Computed values

Within PBE, hexagonal CaClF (P6<sub>3</sub>/mmc, no. 194) is found to have an a-axis lattice constant of 3.933 Å, a lattice parameter c of 8.391 Å, a crystal density of 2.793 g/cc, an average distance from each atom to its closest neighbor of 2.544 Å and a min. internuclear distance of 2.271 Å.
Within rev-vdW-DF2, a bismuth-on-platinum substitution (Bi<sub>Pt</sub>) in trigonal NbPt<sub>2</sub>Se<sub>6</sub> (P-3m1, no. 164) (dopant: Bi, 12.5%) is found to have an a-axis lattice constant of 3.687 Å, a lattice parameter c of 17.02 Å, a ⟨d<sub>NN</sub>⟩ (dopant site, 6-fold coordination) of 2.792 Å and a relative change in mean atomic volume of 3.091 %.
orthorhombic ClGePSn (Pmn2<sub>1</sub>, no. 31) was studied in rev-vdW-DF2, where its a-axis lattice constant equals 3.930 Å, its unit-cell edge length b equals 10.51 Å, its lattice parameter c equals 4.799 Å, its crystal density equals 4.317 g/cc, its average distance from each atom to its closest neighbor equals 2.529 Å and its mean interlayer distance equals 10.51 Å.
Al substituting for Sn in kesterite Cu2ZnSnSe4 (I-4) (1 in 4) was studied in PBEsol, where its a-axis lattice constant equals 5.622 Å, its lattice parameter c equals 11.31 Å, its ⟨d<sub>NN</sub>⟩ (dopant site, 4-fold coordination) equals 2.423 Å and its relative change in mean atomic volume equals -1.756 %.
In2GaP3 (I-4m2) (under -1% of biaxial strain in the (001) plane (on the ordered crystal's own axes)) was studied in PBEsol, where its a-axis lattice constant equals 4.005 Å and its lattice parameter c equals 17.45 Å.
Within PBEsol, monoclinic AlIn<sub>2</sub>N<sub>4</sub>Y (Pm, no. 6) is found to have an a-axis lattice constant of 5.433 Å, a unit-cell edge length b of 3.471 Å and a lattice parameter c of 6.159 Å.
Within PBE, ScCo2 (Fd-3m) is found to have an a-axis lattice constant of 6.890 Å. In experiments on it, a = 6.89 Å (diffraction).
Within PBEsol, tetragonal Ru<sub>2</sub>SiZn (P4/mmm, no. 123) is found to have an a-axis lattice constant of 2.907 Å and a lattice parameter c of 6.019 Å.